DFT results

| formula | space group | case | functional | remark | static dielectric constant ε_0 | measured |
|---|---|---|---|---|---|---|
| In2Al3PAs4 | Imm2 | +3% biaxial strain in the (001) plane | GGA-PBEsol | doubtful | 14.1 | - |
| Sc2O3 | Pbca, no. 61 | - | GGA-PBEsol | - | 23.1 | Sc2O3 (Ia-3): static permittivity = 14 |
| BeZn6Se7 | R3m, no. 160 | - | GGA-PBEsol | - | 10.0 | - |
| Rb2YBiS4 | P2/m, no. 10 | - | GGA-PBEsol | - | 18.9 | - |